First-principles data

At the r2SCAN meta-GGA level, GdPt₂Ge₂ [P4/nmm, #129] shows an atomic volume of 18.6 Å³ per atom.
At the r2SCAN+U+rVV10 level, NaTlFe₂Br₈ [C2/m, #12] shows an atomic volume of 33.3 Å³ per atom.
According to r2SCAN+rVV10, K2NaErBr6 [P21/c] has an atomic volume of 31.6 Å³ per atom.
According to r2SCAN+rVV10, C₁₃H₁₂N₄O₂ [P-1, #2] has an atomic volume of 9.3 Å³ per atom.
According to r2SCAN meta-GGA, HfZr₂Ni₂Pd₂As₄ [Pm, #6] has an atomic volume of 17.1 Å³ per atom.
According to r2SCAN meta-GGA, KCmMo₂O₈ [I-4, #82] has an atomic volume of 14.2 Å³ per atom.
When Rb2CuCl4 (Cmce) is measured, the volume is 28.70 Å³/atom (diffraction). At the r2SCAN+U+rVV10 level, rubidium tetrachlorocuprate(II) (Rb₂CuCl₄) [Cmce, #64] shows an atomic volume of 27.7 Å³ per atom.
According to r2SCAN meta-GGA, ZrTi₂Ni₂Pd₂As₄ [Pm, #6] has an atomic volume of 16.2 Å³ per atom.
At the r2SCAN+rVV10 level, SrSe4Br6 [P-1] shows an atomic volume of 31.2 Å³ per atom.
At the r2SCAN meta-GGA level, KZn4As2P [P4/mmm] shows an atomic volume of 21.0 Å³ per atom.
At the r2SCAN meta-GGA level, Sr₂Ni₅Cu₁₂ [R-3m, #166] shows an atomic volume of 13.6 Å³ per atom.
At the r2SCAN+rVV10 level, Ba₂GaTeSe₅ [Cmc2₁, #36] shows an atomic volume of 29.5 Å³ per atom.